Calculated properties

| compound | symmetry | system | experiment | theory | remark | result |
|---|---|---|---|---|---|---|
| rhombohedral Pb₄HgS₂Se₃ | R3m, no. 160 | - | - | HSE06 | - | calculated band gap 1.3 eV |
| tetragonal CaSr₃S₄ | P4/mmm, no. 123 | - | - | r2SCAN | - | static dielectric constant 11 |
| trigonal VMoSSe₃ | P3m1, no. 156 | - | - | r²SCAN-L | - | net magnetic moment 0.2 μB/atom |
| tetragonal BaScF₅ | P4/mmm, no. 123 | - | - | HLE16 | doubtful | mean electron effective mass 4.97 m_e |
| rhombohedral Ni₄Au | R-3m, no. 166 | - | - | HSEsol | doubtful: the cell isn't fully relaxed | calculated band gap 0.0 eV |
| trigonal In₄P₂AsSb | P3m1, no. 156 | - | - | r2SCAN | without LO-TO splitting | highest zone-center phonon frequency 320 cm-1 |
| LiSrAs | P63/mmc | - | LiSrAs (Pnma): volume = 23.13 Å³/atom (295 K, diffraction) | WC | - | volume 23 Å³/atom |
| monoclinic NiRu₃ | C2/m, no. 12 | - | - | HSE12s | without LO-TO splitting | highest zone-center phonon frequency 249 cm-1 |
| rhombohedral Hf₃N₄ | R-3m, no. 166 | - | Hf3N4 (I-43d): band gap = 1.8 eV (at an unstated temperature, by x-ray absorption and emission) | GW (G0W0@HSE06) | - | calculated smallest direct gap 2.401 eV |
| Be3ZnS3Se | P3m1 | - | - | B3LYP | - | calculated band gap 4.6 eV |
| monoclinic TeSe | C2, no. 5 | - | - | PET-OMAD-S (machine-learned potential) | - | volume 28 Å³/atom |
| hexagonal CaPt₂Zn₃ | P6/mmm, no. 191 | - | - | HSE06 | - | calculated band gap 0.0 eV |
| monoclinic CoSi₂N₂S₂ | C2/m, no. 12 | at 2 GPa | - | r²SCAN+rVV10 | - | largest spin moment on one atom 1.034 μB |
| Pb3Sn2SeTe4 | R-3m | - | - | PBEsol | - | elastic constant C33 68.74 GPa; elastic constant C44 47.93 GPa; Poisson's ratio (Hill average) 0.243; longitudinal speed of sound in a polycrystal 3.359 km/s; transverse speed of sound in a polycrystal 1.957 km/s; elastic Debye temperature 204.7 K |
| Cd2ZnHgTe4 | Pm | - | - | PET-OMat-S (machine-learned potential) | - | volume 35 Å³/atom |
| rhombohedral Pb₄CdSTe₄ | R3m, no. 160 | +1.2% [11-20]/[1-100] shear strain | - | HSE06 | - | lowest optical phonon at the zone centre (negative if imaginary) 19.63 cm⁻¹ |